DFT results

| crystal | symmetry | system | measured | theory | remark | result |
|---|---|---|---|---|---|---|
| rock-salt TaC | Fm-3m | +0.8% biaxial strain in the (001) plane | unstrained TaC (Fm-3m): plasma energy = 7.9 eV (fit to optical phase data) | r2SCAN | - | DOS within ~0.2 eV of EF 0.308 states/eV per atom; mean Fermi velocity ⟨vF⟩ 9.883 10⁵ m/s; Drude plasma energy ħω_p averaged over directions 8.362 eV; in-plane Drude plasma frequency 8.350 eV; intraband plasma frequency ωp (E ∥ c) 8.385 eV; ρ0λ averaged over transport directions 7.064 10⁻¹⁶ Ω m² |
| rock-salt NaF | - | - | highest zone-centre phonon = 250.5 cm⁻¹ | PBE | without LO-TO splitting | highest-frequency Γ mode without LO–TO splitting 226 cm⁻¹ |
| ThCr2Si2-type LaCo2Si2 | I4/mmm, no. 139 | - | - | optB88-vdW | - | DOS within ~0.2 eV of EF 0.772 states/eV per atom |
| α-quartz SiO2 | P3121, no. 152 | +2% equibiaxial strain in (0001) | - | mBJ | doubtful | hole eff. mass (directional harmonic avg.) 4.133 m_e |
| SrAlGeH | P3m1, no. 156 | +2% (0001) biaxial strain, out-of-plane dimension fixed | - | PBEsol | - | hole eff. mass (directional harmonic avg.) 0.719 m_e; strain energy per atom 8.028 meV per atom; average of the two in-plane principal stresses (tension taken as positive) 3.296 GPa |
| hexagonal diamond Si | - | - | band gap = 1.2 eV (4-layer polytype, optical transmission) | GW (G0W0@PBE) | - | calculated electronic band gap 0.97 eV |
| RbCl (rubidium chloride) | Pm-3m, no. 221 | constrained to the CsCl lattice | unstrained RbCl (NaCl type, Fm-3m): electronic permittivity = 2.2 (infrared reflectivity oscillator fit); unstrained RbCl (cubic, Fm-3m): refractive index = 1.4936 (at 589 nm) | PBEsol | - | ε∞ (isotropic average) 2.565; mean long-wavelength refractive index 1.601; birefringence Δn (ne − no) 0.000 |
| AgBaAs (silver barium arsenide) | P-6m2, no. 187 | - | AgBaAs (P63/mmc): volume = 27.32 Å³/atom (diffraction) | PBEsol | - | cell volume per atom 26.8 Å3/atom |
| NaCl-type LaTe | - | - | - | PBE | without LO-TO splitting | highest-frequency Γ mode without LO–TO splitting 144 cm⁻¹ |
| CaAl2Se4 (calcium aluminum selenide) | I-4, no. 82 | - | - | PBEsol | - | static relative permittivity 11.2 |
| ZnTe (zinc telluride) | - | - | band gap = 2.39 eV (2 K) | HSE06@PBE | - | calculated electronic band gap 2.23 eV |
| BGaP2 | P-4m2, no. 115 | - | - | PBE | - | effective mass of electrons 0.26 m_e |